Computed values

| Crystal | Space group | System | Theory | Average volume per atom [A^3/atom] | measured |
|---|---|---|---|---|---|
| rhombohedral Ti3NiAl2C | R3m, #160 | no spin | r²SCAN | 13.3 | - |
| monoclinic Ru2Rh3 | C2/m, #12 | - | r²SCAN | 13.6 | - |
| orthorhombic perovskite lutetium cobaltite | - | - | r²SCAN | 9.9 | volume 10.01 Å³/atom (diffraction) |
| Sc5Si3 | P63/mcm | - | r2SCAN+rVV10 | 19.5 | - |
| triclinic Mo9Ni7P6 | P-1, #2 | - | r²SCAN | 12.6 | - |
| hexagonal AuZn5 | P-62m, #189 | - | r²SCAN | 14.5 | - |
| tetragonal Co6AlGe | P4/mmm, #123 | - | r²SCAN | 11.3 | - |
| CaSbS2Br | Pnma | - | r2SCAN+rVV10 | 26.4 | - |